First-principles data

[MACE-MPA-0 (machine-learned potential)] Sc4P3Se (space group Pm-3m): ν_H = 0.204, longitudinal wave speed c_L in a polycrystal = 7.060 km s⁻¹, polycrystalline transverse sound velocity = 4.303 km s⁻¹, Debye temperature from elastic constants = 530.0 K
[SCAN] Sc4BiTe2Se (space group I4/mmm) (remark: doubtful: it includes the strain energy of another functional's geometry): energy relative to the composition-weighted average of Sc4BiTe3 and Sc4BiSe3 in their I4/mmm forms = 19.71 meV atom⁻¹
[BLYP] MgTe(010) (space group Pmmn), slab thickness = 21.0 Å: calculated E_gap = 2.29 eV; vs experimental value: bulk MgTe (F-43m): band gap 3.6 eV
[HSE] CaTiO3 (space group Imma), substitutional P impurity at the O site (4-fold site), 1 out of 24: substitution energy = 8.01 eV